Cu2CoSiO5 [C2/m] / r2SCAN+U / theoretical min. direct gap: 1.13 eV
La₅CoGa₂ [Pbam] / isotropic Eliashberg theory in r2SCAN / superconducting critical temperature T_c from the isotropic Eliashberg equations: 4.3 K
NdTh₂As₃ [Immm] / r²SCAN / room-temperature resistivity: 16.9 μΩ cm
Nd2Pt8Si [Amm2] / r²SCAN / crystallographic density D_x: 15.36 g/cm³ / E_hull (compound itself excluded from the hull): -25 meV/atom / D(E_F): 0.42 per eV per atom
Sc₆AsS₅ [C2/m] / r²SCAN / formation enthalpy: -2.03 eV atom⁻¹
Sr₂Co(SeO₃)₃ [P-1], temperature: 300 / Boltzmann equation in PET-OMat, on a structure that the potential relaxed and DFT didn't / mean frequency-normalised phonon linewidth at 300 K from MLIP-based Boltzmann transport: 6.18 % / relative coherence contribution to the lattice thermal conductivity at 300 K (BTE, machine-learned potential): 42.34 % / τ_4ph⁻¹/τ_tot⁻¹ for heat-carrying phonons at T = 300 K (machine-learned potential, Boltzmann equation): 20.7 % / MLIP-BTE mean free path Λ_50 at 50% thermal conductivity accumulation at 300 K: 8.3 nm
WO₂F [I4/mcm] / PBE0 / theoretical band gap E_g: 0.77 eV
BiCuP₂Te₆ [R-3] / r2SCAN+rVV10 / compression modulus: 26 GPa
RbSb [P2₁2₁2₁] / r²SCAN / formation enthalpy: -0.58 eV atom⁻¹ [measured: formation enthalpy -100 kJ/mol, or -0.5182 eV/atom (298.15 K, National Bureau of Standards selected value)]
defect chalcopyrite cadmium indium telluride / HSE06 / theoretical band gap E_g: 1.67 eV [measured: band gap 1.15 eV (indirect)]
CaPdF₄ [I4/mcm] / r2SCAN+rVV10 / shear modulus G: 35 GPa / elastic modulus: 94 GPa
La3Ga5SiO14 [P3] / r2SCANh / theoretical band gap E_g: 5.40 eV
Be₃Si₉B₃₆C [R3m] / r²SCAN / electronic dielectric constant: 8.74 / lowest zone-center optical phonon frequency: 180 cm-1 / highest zone-centre vibrational frequency including the LO shift: 1109 cm-1 / mean infrared-active phonon frequency: 339 cm-1
BaSrMn₂O₆ [P6₃/mmc], (10-10) face / r2SCAN+U / surface energy per unit area: 1.01 J/m^2
Zr₁₂Tl₃Sn [Im-3m], spin-orbit: if heavy / the bands' velocities (r2SCAN, with PBEsol's spin-orbit correction) / unscreened free-carrier plasma energy (r2SCAN meta-GGA, any SOC correction included): 3.45 eV
MgCoTi(PO₄)₃ [R3c] / r2SCAN+U / phonon mean free path at 50% cumulative lattice thermal conductivity at 300 K (BTE, r2SCAN+U): 32.2 nm / four-phonon contribution to the total scattering rate of heat-carrying phonons at 300 K (BTE, r2SCAN+U): 16.1 %